Simulation summary

| Formula | Symmetry | Case | Theory | Remark | Result | experiment |
|---|---|---|---|---|---|---|
| HfSnS2Te2 | - | sheet | PW91 | - | density of states N(E) averaged over approximately EF ± 0.4 eV 0.234 states/eV per atom | - |
| SrCaSbI | P4/mmm | (110) surface, 16.5 Å film | HSE06+D4 | - | calculated electronic band gap 0.76 eV | - |
| wurtzite GaN | P6₃mc, hexagonal | - | DFT-PBEsol | - | atomic volume 11.4 Å³ per atom | volume 11.52 Å³/atom (diffraction) |
| TaVO5 | P21/m | - | PBE+D3(BJ) | - | a 6.476 Å; lattice parameter b 3.754 Å; cell length c 6.998 Å; density 6.089 g/cm^3; mean distance to the closest neighbouring atom 1.794 Å; angle β between the conventional lattice vectors a and c 90.45 deg | - |
| alpha-TeO2 | P41212 | neutral Te vacancy, 24-atom cell, O-rich | DFT-PBEsol | - | defect formation enthalpy ΔHf 1.97 eV | - |
| Zr₂Ti₂Mg₃Cd intermetallic | I4mm, tetragonal | substitutional Ta impurity at the Zr site (site 2 of 2), 25% Ta substitution | MS2 | - | density of states N(E) averaged over approximately EF ± 0.4 eV 0.684 states/eV per atom | - |
| tin tungsten oxide SnWO₅ | Pmc2₁, orthorhombic | - | MACE-MPA-0 (machine-learned potential) | doubtful | Debye temperature ΘD from the average sound velocity 455.3 K | - |
| Y₆I₅Cl | - | 2D slab | DFT-PBEsol | doubtful | work function φ 4.45 eV | - |
| TlLiIBr | R3m | - | DFT-PBEsol | - | a 4.252 Å; cell length c 22.75 Å; density 5.847 g/cm^3; mean distance to the closest neighbouring atom 2.973 Å; Tl–neighbour distance averaged over the 6 closest atoms 3.336 Å | - |
| TiNbRu₂ intermetallic | Fm-3m, cubic | substitutional Ag impurity at the Ru site, 1 in every 16 substituted | SevenNet-0 (machine-learned potential) | - | substitutional energy 2.08 eV | - |
| zirconium oxide ZrO₂ | P4₂/nmc, tetragonal | substitutional Bi impurity at the Zr site, 1 in every 8 substituted | DFT (LDA) | - | a 3.587 Å; cell length c 5.171 Å; average of the 8 shortest interatomic distances from the doping site 2.300 Å; atomic volume change ΔΩ/Ω0 3.091 % | - |
| hawleyite (CdS) | - | (1 1 0) surface, t_film = 18.6 Å | DFT-PBE | - | E_vac − E_VBM 5.97 eV | CdS (phase not stated): ionisation energy 6.7 eV (single crystal, (110) face, 1x1 surface) |
| C49-TiSi₂ | - | neutral Ti vacancy, 30 atoms per supercell | DFT (LDA) | - | density of states N(E) averaged over approximately EF ± 0.4 eV 0.282 states/eV per atom | - |
| Al5P2As2Sb | Imm2 | neutral Sb-on-Al antisite (next to 4 As), 30-atom cell | DFT (r2SCAN) | - | average nearest-neighbor outward relaxation at the defect site 0.291 Å; greatest distance moved by any host atom 0.325 Å | - |
| cobalt nickel silicide CoNi₃Si₈ | Cmmm, orthorhombic | substitutional Fe impurity at the Ni site (site 1 of 2), 1 in every 6 substituted | DFT-PBE | - | density of states N(E) averaged over approximately EF ± 0.4 eV 0.219 states/eV per atom | - |
| α-cristobalite SiO₂ | - | substitutional B impurity at the Si site, 12.5% B substitution | vdW-DF-C09 | - | net spin magnetisation per cell 1 Bohr magnetons; largest single-site spin moment (m_max) 0.210 Bohr magnetons | - |